CsKZnTe2 (I4mm) | HSE06 hybrid DFT | computed electronic band gap 2.54 eV
monoclinic Na3ScCl6 (P21/c) | r2SCAN meta-GGA | computed electronic band gap 4.48 eV
tetragonal CaY2H6 (I4/mmm) | r2SCAN meta-GGA | computed electronic band gap 0.00 eV
monoclinic K3LiGeO4 (C2) | DFT (PBE) | ρ 2.76 g/cm^3 | signed distance to the hull of all other phases (positive above) -5 meV per atom | cohesive energy of the solid 4.01 eV per atom
rhombohedral Zr2Ni3Be14 (R-3m) | r2SCAN meta-GGA | heat of formation -0.33 eV per atom
tetragonal YRhPtSi2 (P4/nmm) | r2SCAN meta-GGA | signed distance to the hull of all other phases (positive above) -12 meV per atom | density of states at the Fermi level 0.30 per eV per atom
Pr3Cr4Si6C2 (Cmmm) | DFT (PBE) (remark: 4f moments left out) | net spin moment 0.00 Bohr magnetons per atom
monoclinic RbInO (C2/m) | HSE06 hybrid DFT | computed minimum direct band gap 1.74 eV
hexagonal DyIr2Sb (P63/mmc) | DFT (PBE) | ρ 14.10 g/cm^3 | density of states at the Fermi level 0.72 per eV per atom
orthorhombic vanadia (V2O5) (Fdd2) | r2SCAN meta-GGA | cell volume per atom 18.4 A^3/atom; vs lab value: V2O5 (Pmmn): volume = 12.80 Å³/atom (292 K, diffraction)
tetragonal UNTe (P4/nmm) | DFT (PBE) | ρ 9.93 g/cm^3 | signed distance to the hull of all other phases (positive above) -102 meV per atom | cohesive energy of the solid 5.86 eV per atom | density of states at the Fermi level 1.53 per eV per atom; vs lab value: density = 10.24 g/cm³ (PbFCl type, measured directly, not X-ray density, direct density measurement)
tetragonal Ba2ZnN2 (I4/mmm) | r2SCAN+rVV10 | heat of formation -0.66 eV per atom
cubic aluminum trifluoride (AlF3) (Pm-3m) | r2SCAN meta-GGA | computed minimum direct band gap 9.46 eV; vs lab value: AlF3 (R-3c): band gap = 11.0 eV (approximate value)
tetragonal MnGaSi (P4/nmm) | r2SCAN meta-GGA | maximum local magnetic moment 2.39 μ_B | magnetization 0.62 T | magnitude of the spin polarisation of the Fermi-level density of states 35 % | energy by which FM order is favored over the best competing order 34 meV per magnetic atom
triclinic LiCo6O7 (P1) | r2SCAN+U | maximum local magnetic moment 2.74 μ_B | magnetization 0.07 T | energy by which FM order is favored over the best competing order -96 meV per magnetic atom
tetragonal CsNi2Te2 (I4/mmm) | DFT (PBE) | cell volume per atom 27.4 A^3/atom
monoclinic LaCoN3 (C2/m) | r2SCAN meta-GGA | ρ 5.07 g/cm^3 | signed distance to the hull of all other phases (positive above) 36 meV per atom | cohesive energy of the solid 5.21 eV per atom
tetragonal Rb2VBr4Cl2 (I4/mmm) | r2SCAN+rVV10 | cell volume per atom 29.3 A^3/atom
RbAg2Br3 (Cmc21) | r2SCAN+rVV10 | computed electronic band gap 2.22 eV
orthorhombic NiMn(CN)4 (Immm) | r2SCAN meta-GGA | heat of formation 0.12 eV per atom
vacancy-ordered double perovskite Rb2SnBr6 (Fm-3m) | HSE06 hybrid DFT | computed minimum direct band gap 2.05 eV
tetragonal Tl2HgHfTe4 (I-42m) | r2SCAN meta-GGA | ρ 7.94 g/cm^3 | signed distance to the hull of all other phases (positive above) 58 meV per atom
hexagonal LiCo5 (P-62m) | r2SCAN meta-GGA | ρ 7.82 g/cm^3 | signed distance to the hull of all other phases (positive above) 142 meV per atom | cohesive energy of the solid 4.06 eV per atom | density of states at the Fermi level 0.76 per eV per atom
BaCa(CO3)2 (P63/m) | r2SCAN meta-GGA | computed electronic band gap 5.20 eV
hexagonal CoIr2Zn (P-6m2) | DFT (PBEsol) | cell volume per atom 13.1 A^3/atom
trigonal Li7N2F (P-3m1) | HSE06 hybrid DFT | computed electronic band gap 2.73 eV
MnF3 (C2/m) | r2SCAN+U (remark: the magnetic order is undecided) | maximum local magnetic moment 3.34 μ_B | magnetization 0.92 T | energy by which FM order is favored over the best competing order 0.0 meV per magnetic atom; vs lab value: MnF3 (monoclinic, C2/c): ordered moment = 4 μB (for Mn, 4.2 K)
rhombohedral MgMn4Ni4Pt (R-3m) | r2SCAN meta-GGA | cell volume per atom 13.2 A^3/atom
Rb2SiF6 (Fm-3m) | r2SCAN meta-GGA | ρ 3.51 g/cm^3 | signed distance to the hull of all other phases (positive above) -85 meV per atom | cohesive energy of the solid 4.69 eV per atom; vs lab value: density = 3.332 g/cm³
monoclinic NaAlCrF6 (C2/c) | r2SCAN+U | computed electronic band gap 2.09 eV
orthorhombic CsTlSe (Pnma) | DFT (PBE) | cell volume per atom 41.0 A^3/atom
orthorhombic Cs2GeI2Cl2 (Fmm2) | HSEsol | computed electronic band gap 2.94 eV